Simulation summary

compound, symmetry, case, lab value, functional, remark, result
barium indium gallium germanide BaInGa2Ge, C2, "(100) face, 4.8 Å thick", -, PBEsol, -, surface energy 0.61 J/m2
K2HSBr, P21/m, "(010) surface, 9.6 Å film", -, mBEEF, doubtful: it includes the strain energy of another functional's geometry, surface energy 0.26 J/m2
ordered Sr2Mg0.5Zn0.5SbAs, Cm, -, -, r2SCAN, -, formation energy -1.13 eV/atom
ordered Cd0.25Zn0.75Se, Amm2, -, -, r2SCAN, -, lattice constant a 4.077 Å; lattice constant b 8.187 Å; lattice constant c 11.60 Å
calcium cobalt arsenide CaCo4As2, P4_2/mnm, "(001) face, 9.0 Å thick", -, PBEsol, -, calculated band gap 0.00 eV
TaNbCo2P2, Pmn21, -, -, SOGGA11, -, density of states within about 0.4 eV of the Fermi level 0.729 states/eV per atom; energy of mixing from TaCoP and NbCoP in the Pnma structure -2.494 meV/atom
Mg-Ag compound MgAg3, -, "(0001) film, roughly 7 Å in thickness, outermost Ag sites occupied by Cd", -, PBEsol, -, mean distance to the nearest neighbour 2.861 Å; height between the outermost atoms 5.297 Å; distance from a replaced site to the nearest atom of the rest of the film 2.897 Å
Cu3GeO4, Pmn2_1, -, -, PBEsol, -, volume 11.4 Å³/atom
ordered Mg0.375Cd0.375Zn0.25O, C2/m, "neutral O vacancy defect (VO) (site 3 of 4), cell size N_atoms = 32", -, GW (G0W0@r2SCAN), -, calculated widest gap near the Fermi level 1.913 eV; calculated gap between filled and empty levels 1.913 eV
Mo-V-Co compound Mo2V3Co, R-3m, -, -, r2SCAN+rVV10, -, density of states within about 0.4 eV of the Fermi level 1.225 states/eV per atom
Cs2MnP2Se6, P2_1/c, "As substitutional on Se (AsSe) (site 2 of 3), dopant: As, 8.33%", -, PBEsol+DMFT, -, largest lasting moment of a d shell in the paramagnet 4.815 μB; largest instantaneous moment of a d shell 4.834 μB
Ca2MnRh3, R-3m, "neutral Mn vacancy, 36-atom cell", -, HSE06, -, density of states within about 0.4 eV of the Fermi level 0.398 states/eV per atom; spin polarisation near the Fermi level 15.98 %; net spin moment of the cell 3.412 μB; largest spin moment on one atom 4.069 μB
Ru-Al compound RuAl5, I4/mcm, -, -, PBEsol+DMFT, -, largest lasting moment of a d shell in the paramagnet 0.076 μB; largest instantaneous moment of a d shell 1.352 μB
potassium iridium oxide K2IrO4, C2/m, -, -, HSE06, -, density of states within about 0.4 eV of the Fermi level 0.009 states/eV per atom
O2Ti-II, Pbcn, "La substitutional on Ti (LaTi), substitution level 1/8", -, r2SCAN, doubtful, substitution energy 2.84 eV
In2GaAs2Sb, Pm, -, -, SOGGA, -, formation energy -0.12 eV/atom
Nb-Fe-Pt-Sn compound Nb2FePtSn2, I-42d, "neutral Nb vacancy defect (VNb), 24-site supercell, all Δμ = 0 relative to the elemental phases", -, vdW-DF-cx, doubtful: it includes the strain energy of another functional's geometry, formation energy 3.50 eV
Sr2PtPd3, R-3m, "Zn substituting for Pt, 1 in 4", -, PBEsol, -, density of states within about 0.4 eV of the Fermi level 0.468 states/eV per atom
(11-20)-oriented ordered Cd0.5Zn0.5S0.75Te0.25 surface, R3m, 8.1 Å thick, -, r2SCAN, -, electron affinity 3.78 eV
palladium gold oxide PdAuO2, P6_3/mmc, "Ga substitutional on Au (GaAu), substitution level 1/8", -, BLYP, -, density of states within about 0.4 eV of the Fermi level 0.553 states/eV per atom
Al2SiTe, I-42d, -, -, PBEsol, doubtful, electron effective mass 0.33 m_e
AgAlO2, P63/mmc, "Se substituting for Ag, 1 in 8", undoped AgAlO2 (Pna21): band gap 2.8 eV (powder), BLYP, -, calculated widest gap near the Fermi level 1.057 eV; calculated gap between filled and empty levels 0.000 eV
scheelite CaO4W, -, "Sb substitutional on W (SbW), dopant: Sb, 25%", -, r2SCAN, -, net spin moment of the cell 1 μB; largest spin moment on one atom 0.239 μB
lanthanum manganese nitride La3Mn2N5, Immm, "(100) face, 3.6 Å thick", -, BEEF-vdW, not the ground state, work function 2.30 eV
copper silicide Cu5Si, P-62m, "(10-10) face, 11.4 Å thick", -, r2SCAN, -, mean distance to the nearest neighbour 2.449 Å; distance between the film's outermost nuclei 9.987 Å; shortest distance between two atoms 2.383 Å
Ni-In compound Ni2In3, P-3m1, "Ti substitutional on Ni (TiNi), substitution level 1/12", -, SevenNet-0 (machine-learned potential), -, substitution energy 0.28 eV
BBa2Ir2Sn2, C2/m, "Ru substitutional on Ir (RuIr), substitution level 1/8", -, PBEsol, -, density of states within about 0.4 eV of the Fermi level 0.432 states/eV per atom
InAlSe2, Cc, -, -, PET-OMAD-S (machine-learned potential), -, lowest optical phonon at the zone centre (negative if imaginary) 32.32 cm⁻¹
RbCu2I3, Pnma, -, -, HSE06, -, volume 36.2 Å³/atom
ordered In0.75Ga0.25As0.625Sb0.375, Pm, -, -, AM05, -, calculated gap between filled and empty levels 0.000 eV
Ru2RhCo3Al6, P1, "Ga substituting for Co (site 1 of 3), 1 in 9", -, r2SCAN, "doubtful: the cells may be in different spin or electronic states, so their differences needn't come from the stated change", substitution energy 0.90 eV
(010)-oriented ClO3SeTm surface, Pnma, 10.3 Å thick, -, PBEsol, -, surface energy 0.38 J/m2